HSE06 predicts that B2NAs (P-4m2) (under biaxial strain of -0.5% in the (110) plane) has a calculated minimum direct energy gap of 0.877 eV. LDA gives YGe2InTe5 (P3m1) a calculated minimum direct energy gap of 0.681 eV. HSE06@PBE gives SbPO5 (C2/c) ([010], [100] shear strain component = +3.6%) a calculated minimum direct energy gap of 4.921 eV. HSE06@PBE predicts that HfZrSnGeO8 (Pm) (uniaxial strain ε = -1% along [001]) has a calculated minimum direct energy gap of 3.879 eV. LDA gives Sr2InSbO6 (P4/mmm) a calculated minimum direct energy gap of 2.081 eV. As measured, Sr2InSbO6 (P21/c) has an optical gap of 4.0 eV (roughly, leaving aside a weak absorption at lower energies, at room temperature, by diffuse reflectance, on a powder). HSE03 gives BaAl2HfO6 (R32) a calculated minimum direct energy gap of 4.564 eV. LDA gives Ga2SeS (R3m) a calculated minimum direct energy gap of 1.086 eV. optB88-vdW+U predicts that HfTi2ZrO8 (Pmmm) has a calculated minimum direct energy gap of 2.459 eV. GW (G0W0 from PBE) predicts that zinc blende indium phosphide (F-43m) ((110)-plane biaxial strain: +2.4%, cell clamped out of plane) has a calculated minimum direct energy gap of 0.540 eV. Measurements on unstrained InP (zincblende, F-43m) find a band gap of 1.34 eV (300 K, direct). GW (G0W0 from PBE) gives LaCuOSe (P4/nmm) (-1.6% biaxial strain in the (001) plane) a calculated minimum direct energy gap of 2.561 eV. In the lab, unstrained LaCuOSe (P4/nmm) shows a band gap of 2.8 eV (powder, diffuse reflectance absorption edge). PBE predicts that Hf2PbSiO8 (I-4m2) has a calculated minimum direct energy gap of 2.285 eV. r2SCAN predicts that TlAlO2 (Fd-3m) has a calculated minimum direct energy gap of 2.834 eV. r²SCAN+D3(BJ) gives Cu2InAlO4 (C2/m) a calculated minimum direct energy gap of 1.544 eV. r²SCAN+D3(BJ) predicts that CdZnO2 (P-4m2) (under biaxial strain of +1.2% in the (001) plane) has a calculated minimum direct energy gap of 0.389 eV. PBE+D3(BJ) predicts that GaBNP (P-6m2) (under biaxial strain of +2.4% in the (0001) plane) has a calculated minimum direct energy gap of 0.502 eV. LDA predicts that rhombohedral GeSe (R3m) has a calculated minimum direct energy gap of 0.408 eV. In the lab, GeSe (Pnma) shows a smallest direct gap of 1.15 eV (single crystal, room-temperature absorption). HSE06 gives ilmenite-type MnGeO3 (R-3) a calculated minimum direct energy gap of 3.644 eV and a maximum spin magnetic moment on a single atom of 4.556 Bohr magnetons. In the lab, MnGeO3 (R-3) shows an ordered moment of 4.6 μB (for Mn, 4.2 K, time-of-flight neutron powder diffraction). HSE06@PBE gives a sheet of InSbSeTe2 a calculated minimum direct energy gap of 1.278 eV. r2SCAN predicts that Na2TaNbO6 (R-3) has a calculated minimum direct energy gap of 2.787 eV. HSE06@PBE gives alpha-aluminium fluoride (under biaxial strain of +3% in the (0001) plane) a calculated minimum direct energy gap of 9.902 eV. In the lab, unstrained AlF3 (R-3c) shows a band gap of 11.0 eV (approximate value). HSE06@PBE predicts that cadmoselite (cadmium selenide) (uniaxial strain ε = +1.5% along [0001]) has a calculated minimum direct energy gap of 1.395 eV. In the lab, unstrained CdSe (hexagonal, P63mc) shows a band gap of 1.7 eV. LDA gives tantala (Cmmm) a calculated minimum direct energy gap of 2.666 eV. As measured, Ta2O5 (Amm2) has a band gap of 4.0 eV (powder, diffuse reflectance). GW (G0W0 from PBE) predicts that SiGeO4 (F-43m) has a calculated minimum direct energy gap of 7.325 eV. r²SCAN+rVV10 predicts that MoSTe (P-3m1) (remark: doubtful: the gap is so narrow that the bands may be crossed or inverted) has a calculated minimum direct energy gap of 1.467 eV.